Simulation summary

crystal & space group & theory & remark & incompressibility [GPa] & measured \\
\hline
In2Ga2P3Sb & Amm2 & DFT-PBEsol & - & 65 & - \\
SrCaNi$_{2}$Ag$_{2}$Si$_{4}$ & C222 & DFT-HSE06 & - & 95 & - \\
Mg-Cu-Zn compound Mg$_{3}$Cu$_{2}$Zn & Cmmm & DFT-PBEsol & - & 70 & - \\
Mo2GeSi3 & P4/mmm & PET-OMAD-S (machine-learned potential) & - & 195 & - \\
magnesium lead phosphide MgPbP$_{2}$ & I$\bar{4}$2d & PET-OMAD-S (machine-learned potential) & - & 51 & - \\
Ga$_{5}$N$_{4}$As & Imm2 & DFT-PBEsol & - & 146 & - \\
Mn-Fe compound MnFe & P4/mmm & DFT (LDA) & - & 341 & - \\
indium mercury bismuth phosphide InHgBi$_{2}$P$_{2}$ & Pm & DFT-HSE06 & - & 38 & - \\
Cs$_{4}$Cu$_{4}$TeSe$_{3}$ & Cm & MACE-MPA-0 (machine-learned potential) & - & 12 & - \\
Li$_{6}$TePo$_{2}$ & Immm & PET-MAD-S 1.6 (machine-learned potential) & - & 25 & - \\
Ti-Rh-Cu-Al compound TiRhCuAl & F$\bar{4}$3m & DFT-PBEsol & - & 179 & - \\
In3AlP2Sb2 & P3m1 & DFT-PBEsol & - & 55 & - \\
cesium barium antimonide CsBaSb & P4/nmm & PET-OMat-S+D3(BJ) (machine-learned potential) & - & 15 & - \\
Zr3InC & Pm-3m & DFT-HSE06 & - & 144 & - \\
BaMg2ZnGa & I4mm & DFT-PBEsol & - & 39 & - \\
La-Ag-Mg-In compound LaAgMg$_{3}$In$_{2}$ & P$\bar{4}$m2 & HSEsol & - & 53 & - \\
platinum gold antimonide Pt$_{6}$AuSb & Fm$\bar{3}$m & PET-OMat-S (machine-learned potential) & - & 195 & - \\
barium phosphide Ba$_{2}$P & I4$_{1}$/amd & DFT-PBEsol & - & 18 & - \\
Ga$_{2}$IBr & C2/m & PET-OMat-S+D3(BJ) (machine-learned potential) & - & 14 & - \\
rock salt ScN & Fm$\bar{3}$m & DFT-r2SCAN & - & 213 & bulk modulus = 221 GPa (powder, synchrotron XRD in a diamond anvil cell to 53.9 GPa) \\
yttrium aluminum oxide YAl$_{3}$O$_{6}$ & R$\bar{3}$ & DFT-PBEsol & - & 177 & - \\
Y-Au-Zn-Al compound YAuZnAl$_{2}$ & I4mm & DFT-HSE06 & - & 95 & - \\
Fe-Pt-Al compound Fe$_{2}$Pt$_{2}$Al & C2/m & EAM (force field) & - & 184 & - \\
Nb-Mo-Rh-Al compound NbMoRh$_{2}$Al$_{4}$ & P$\bar{4}$m2 & PET-OMat-S (machine-learned potential) & - & 155 & - \\
Ti-Nb-Zn compound TiNbZn$_{2}$ & P4/mmm & PET-MAD-S 1.6 (machine-learned potential) & - & 125 & - \\
Cu2NiSiS4 & I-42m & SevenNet-l3i5 (machine-learned potential) & not the ground state & 84 & - \\
calcium vanadium oxide Ca$_{3}$VO$_{4}$ & Cmmm & PET-OMat-S (machine-learned potential) & not the ground state & 113 & - \\
Y$_{2}$La$_{2}$ON$_{3}$ & Pm & SevenNet-l3i5 (machine-learned potential) & - & 141 & - \\
PtPb$_{3}$SeTe$_{3}$ & R3m & SevenNet-l3i5 (machine-learned potential) & doubtful: it relaxed to a cell whose proportions differ from the given one's by over 8% & 48 & - \\
Sr2Pd3 & Immm & PET-OMat-S (machine-learned potential) & - & 60 & - \\
Al$_{3}$InO$_{4}$Cl$_{4}$ & Fmm2 & HSE06+D3(BJ) & - & 51 & - \\
Ba2CaSnTe4 & P2/m & PET-OMat-S (machine-learned potential) & - & 32 & - \\